DFT results

* Ac<sub>2</sub>MgSi<sub>3</sub>O<sub>10</sub> [No. 2]: r²SCAN (remark: without LO-TO splitting) highest zone-center phonon 959 cm-1
* potassium uranate [No. 139]: r²SCAN+rVV10 (remark: without LO-TO splitting) highest zone-center phonon 692 cm-1
* Nd<sub>3</sub>GaO<sub>6</sub> [No. 36]: r²SCAN (remark: without LO-TO splitting) highest zone-center phonon 652 cm-1
* Cs<sub>2</sub>PbB<sub>2</sub>O<sub>5</sub> [No. 5]: r²SCAN (remark: without LO-TO splitting) highest zone-center phonon 1333 cm-1
* TlTaOI<sub>4</sub> [No. 12]: r²SCAN+rVV10 (remark: without LO-TO splitting) highest zone-center phonon 335 cm-1
* CsAlP<sub>2</sub>O<sub>7</sub> [No. 14]: r²SCAN+rVV10 (remark: without LO-TO splitting) highest zone-center phonon 1276 cm-1
* Cs<sub>2</sub>NaGaP<sub>2</sub> [No. 72]: r²SCAN+rVV10 (remark: without LO-TO splitting) highest zone-center phonon 291 cm-1
* KTaW<sub>2</sub>O<sub>9</sub> [No. 156]: r²SCAN (remark: without LO-TO splitting) highest zone-center phonon 1017 cm-1
* hafnium nitride iodide [No. 166]: r²SCAN+D4 (remark: without LO-TO splitting) highest zone-center phonon 621 cm-1
* Na3BN2 [I4/mmm]: r²SCAN (remark: without LO-TO splitting) highest zone-center phonon 1705 cm-1
* Pb2MgTeO6 [Fm-3m]: r²SCAN (remark: without LO-TO splitting) highest zone-center phonon 769 cm-1 [expt.: highest zone-centre phonon = 761 cm⁻¹ (powder, Raman)]
* Ca<sub>5</sub>O(O<sub>2</sub>)<sub>4</sub> [No. 166]: HSE (remark: without LO-TO splitting) highest zone-center phonon 998 cm-1
* Cs<sub>3</sub>HfTe<sub>3</sub>I [No. 173]: r²SCAN+rVV10 (remark: without LO-TO splitting) highest zone-center phonon 168 cm-1
* KIn(CO<sub>3</sub>)<sub>2</sub> [No. 60]: r²SCAN (remark: without LO-TO splitting) highest zone-center phonon 1572 cm-1
* NaLaSe<sub>2</sub> [No. 166]: r²SCAN+rVV10 (remark: without LO-TO splitting) highest zone-center phonon 184 cm-1
* BN<sub>9</sub> [No. 146]: r²SCAN+D4 (remark: without LO-TO splitting) highest zone-center phonon 2255 cm-1
* CaMg<sub>5</sub>Sb<sub>4</sub> [No. 164]: r²SCAN+rVV10 (remark: without LO-TO splitting) highest zone-center phonon 256 cm-1
* Na<sub>4</sub>LiMg<sub>2</sub>AlF<sub>12</sub> [No. 4]: r²SCAN (remark: without LO-TO splitting) highest zone-center phonon 643 cm-1
* PbMgF6 [R-3]: r²SCAN+rVV10 (remark: without LO-TO splitting) highest zone-center phonon 564 cm-1
* Cs<sub>2</sub>CdSn<sub>4</sub> [No. 44]: r²SCAN+rVV10 (remark: without LO-TO splitting) highest zone-center phonon 185 cm-1
* ScBrF<sub>2</sub> [No. 123]: r²SCAN (remark: without LO-TO splitting) highest zone-center phonon 454 cm-1
* Ba<sub>3</sub>In<sub>2</sub>N<sub>4</sub> [No. 52]: r²SCAN (remark: without LO-TO splitting) highest zone-center phonon 540 cm-1
* Ruddlesden–Popper NaSmTiO<sub>4</sub> [No. 129]: r²SCAN (remark: without LO-TO splitting) highest zone-center phonon 901 cm-1
* KBe<sub>2</sub>Br<sub>3</sub>Cl<sub>2</sub> [No. 5]: r²SCAN+rVV10 (remark: without LO-TO splitting) highest zone-center phonon 600 cm-1